Relaxed structures from a DFT study of Nb on La's site in LaAlO3 (R-3c)

They can include metastable forms and reference structures, such as a clean host or a free molecule. Learned potentials proposed many of the starting structures, and made any amorphous part.

A periodic cell (Al16La15NbO48, charge +2), relaxed in HSE06:
80
Lattice="-5.3688 3.0997 8.7405 -5.3688 -3.0997 -8.7405 0 -6.1993 8.7405" pbc="T T T"
Nb -5.369 -3.101 -6.029
O -5.123 -4.704 -3.133
O -6.876 -2.502 -3.131
O -4.093 -2.085 -3.126
Al -5.366 -3.101 -2.177
La -5.348 -6.151 -1.115
La -8.017 -1.589 -1.11
La -2.735 -1.559 -1.11
O -6.596 -4.054 -1.009
O -3.93 -3.69 -1.006
O -5.577 -1.569 -0.999
Al -8.043 -4.668 0.012
Al -2.673 -4.636 0.012
Al -5.385 -0.001 0.012
O -4.109 -5.279 1.097
O -7.883 -3.094 1.088
La -5.369 -3.101 1.092
O -4.105 -0.92 1.095
O -5.064 -7.88 1.182
O -6.794 -5.689 1.172
O -2.406 -3.04 1.171
O -9.659 -0.969 1.182
O -6.895 -0.566 1.178
O -1.377 -0.444 1.186
Al -5.3 -6.207 2.203
Al -8.087 -1.608 2.202
Al -2.713 -1.492 2.203
O -6.358 -7.652 3.23
O -0.929 -1.681 3.228
O -8.816 0.026 3.232
O -3.904 -6.699 3.334
O -5.612 -4.697 3.304
La -2.68 -4.665 3.303
La -8.062 -4.647 3.301
O -9.214 -2.572 3.329
O -3.868 -2.521 3.296
O -6.624 -2.099 3.299
La -5.359 0.008 3.3
O -2.983 -0.043 3.34
Al -2.769 -7.709 4.405
Al -5.366 -3.101 4.39
Al -10.659 -3.045 4.402
Al -2.674 1.453 4.404
O -7.786 -6.213 5.343
O -1.459 -3.633 5.35
O -6.859 0.55 5.348
La -5.347 -6.214 5.501
O -2.445 -6.181 5.484
O -9.496 -4.084 5.487
O -4.129 -4.047 5.477
O -6.803 -3.697 5.48
La -8.073 -1.571 5.497
O -5.164 -1.551 5.471
La -2.686 -1.53 5.498
O -4.155 0.972 5.491
Al -8.038 -4.672 6.539
Al -2.671 -4.628 6.539
Al -5.393 -0.004 6.539
O -9.269 -5.655 7.625
O -6.623 -5.293 7.636
O -1.207 -5.202 7.63
La -5.366 -3.1 7.601
O -2.846 -3.099 7.643
O -6.636 -0.925 7.635
O -5.63 1.547 7.635
O -3.93 -5.58 7.654
O -8.231 -3.113 7.66
O -3.943 -0.621 7.655
La -7.972 -4.597 9.787
O -5.228 -4.643 9.813
La -2.773 -4.611 9.786
O -6.776 -2.447 9.819
O -4.095 -2.205 9.823
La -5.359 -0.101 9.79
Al -5.368 -3.101 10.914
O -6.661 -4.079 11.984
O -3.88 -3.738 11.986
O -5.567 -1.499 11.989
La -5.367 -3.099 14.168
Al -5.366 -3.1 17.346

A periodic cell (Al16La15NbO48, charge +2), relaxed in DD-RSH-CAM:
80
Lattice="-5.3688 3.0997 8.7405 -5.3688 -3.0997 -8.7405 0 -6.1993 8.7405" pbc="T T T"
Nb -5.367 -3.1 -6.048
O -5.127 -4.706 -3.127
O -6.876 -2.502 -3.126
O -4.092 -2.085 -3.12
Al -5.366 -3.1 -2.174
La -5.348 -6.148 -1.113
La -8.016 -1.591 -1.111
La -2.735 -1.557 -1.11
O -6.6 -4.05 -1.004
O -3.929 -3.695 -1.001
O -5.572 -1.566 -0.995
Al -8.045 -4.667 0.011
Al -5.383 0.001 0.011
O -4.101 -5.285 1.099
O -7.891 -3.099 1.092
La -5.369 -3.103 1.092
O -4.106 -0.913 1.099
O -5.061 -7.882 1.176
O -6.787 -5.69 1.176
O -2.411 -3.033 1.175
O -9.665 -0.972 1.176
O -6.9 -0.574 1.18
O -1.376 -0.439 1.182
Al -5.292 -6.205 2.203
Al -8.09 -1.616 2.202
Al -2.719 -1.486 2.202
O -6.351 -7.666 3.224
O -0.92 -1.667 3.224
O -8.832 0.028 3.226
O -3.904 -6.695 3.338
O -5.607 -4.698 3.305
La -2.679 -4.664 3.304
La -8.061 -4.648 3.303
O -9.212 -2.572 3.333
O -3.868 -2.515 3.299
O -6.627 -2.102 3.301
La -5.36 0.01 3.303
O -2.982 -0.044 3.343
Al -2.774 -7.702 4.409
Al -5.366 -3.101 4.392
Al -10.65 -3.044 4.407
Al -2.677 1.446 4.409
O -7.79 -6.218 5.341
O -1.454 -3.634 5.346
O -6.862 0.555 5.344
La -5.35 -6.214 5.499
O -2.453 -6.176 5.483
O -9.489 -4.081 5.487
O -4.125 -4.039 5.479
O -6.799 -3.705 5.481
La -8.072 -1.568 5.493
O -5.174 -1.553 5.474
La -2.688 -1.532 5.501
O -4.156 0.963 5.489
Al -8.038 -4.671 6.54
Al -2.672 -4.629 6.54
Al -5.391 -0.005 6.54
O -9.271 -5.653 7.621
O -6.628 -5.299 7.637
O -1.207 -5.205 7.625
La -5.364 -3.099 7.601
O -2.837 -3.1 7.643
O -6.639 -0.917 7.636
O -5.626 1.549 7.629
O -3.934 -5.573 7.654
O -8.222 -3.112 7.659
O -3.947 -0.626 7.657
Al -8.04 -1.539 8.751
La -7.971 -4.602 9.791
O -5.236 -4.644 9.813
La -2.773 -4.609 9.787
O -6.773 -2.442 9.818
O -4.091 -2.212 9.821
La -5.364 -0.102 9.79
Al -5.367 -3.102 10.91
O -6.663 -4.073 11.983
O -3.882 -3.742 11.985
O -5.561 -1.498 11.987
La -5.367 -3.101 14.166
Al -5.366 -3.1 17.338

A periodic cell (Al16La15NbO48, charge +1, atomic moments summing to 0.8 μB), relaxed in r2SCAN with forces of up to 0.11 eV/Å left:
80
Lattice="-5.3688 3.0997 8.7405 -5.3688 -3.0997 -8.7405 0 -6.1993 8.7405" pbc="T T T"
Nb -4.844 -3.592 -5.161
O -4.249 -2.368 -3.576
O -5.297 -4.637 -3.336
O -6.849 -2.455 -3.221
Al -5.379 -3.095 -2.185
O -3.881 -3.747 -1.187
La -8.044 -1.573 -1.157
O -5.348 -1.51 -1.196
La -5.379 -6.229 -1.06
La -2.684 -1.499 -1.065
O -6.569 -3.932 -1.005
Al -0.037 0.019 0.064
O -6.896 -0.701 0.944
O -1.57 -0.674 0.888
O -5.453 -7.642 0.959
O -4.136 -5.34 0.984
O -8.146 -3.066 1.073
La -5.335 -3.142 1.089
O -6.829 -5.408 1.21
O -2.59 -3.125 1.178
O -4.205 -0.945 1.165
O -9.669 -0.748 1.495
Al -7.981 -1.581 2.148
Al -5.38 -6.242 2.185
Al -2.645 -1.488 2.185
O -3.901 -6.947 3.124
O -6.546 -2.269 3.13
O -1.019 -1.951 3.205
O -2.851 0.052 3.218
La -8.025 -4.701 3.272
O -5.307 -4.654 3.276
La -2.727 -4.706 3.256
O -8.114 -0.067 3.323
La -5.321 0.004 3.264
O -6.652 -6.95 3.366
O -3.812 -2.41 3.41
O -9.258 -2.324 3.444
Al -2.659 1.529 4.341
Al -2.689 -7.742 4.365
Al -5.341 -3.113 4.367
O -6.85 -3.834 5.324
O -1.511 -3.788 5.294
La -5.403 -6.213 5.417
O -5.393 -1.552 5.445
La -2.7 -1.543 5.449
O -4.163 0.84 5.382
O -8.049 -6.241 5.512
O -2.791 -6.237 5.467
O -9.548 -4.01 5.569
O -4.17 -3.947 5.596
La -7.944 -1.591 5.574
O -6.864 0.72 5.605
Al -8.048 -4.677 6.572
Al -2.692 -4.657 6.552
Al -5.359 -0.011 6.577
O -1.186 -5.392 7.452
O -6.561 -5.322 7.55
O -3.892 -0.747 7.522
O -8.075 -3.096 7.623
O -2.617 -3.105 7.644
La -5.324 -3.136 7.673
O -5.29 1.519 7.74
O -9.239 -5.544 7.824
O -3.875 -5.463 7.804
O -6.575 -0.866 7.754
Al -5.366 -6.201 8.731
Al -2.684 -1.552 8.732
Al -8.033 -1.553 8.755
O -4.146 -2.28 9.723
La -8.078 -4.649 9.825
La -5.38 -0.006 9.822
O -5.366 -4.696 9.887
La -2.656 -4.637 9.88
O -6.835 -2.452 9.912
Al -5.379 -3.107 10.924
O -3.943 -3.737 11.976
O -5.414 -1.481 11.951
O -6.607 -3.954 12.14
Al -5.383 -0.078 13.143
La -5.354 -3.155 14.22
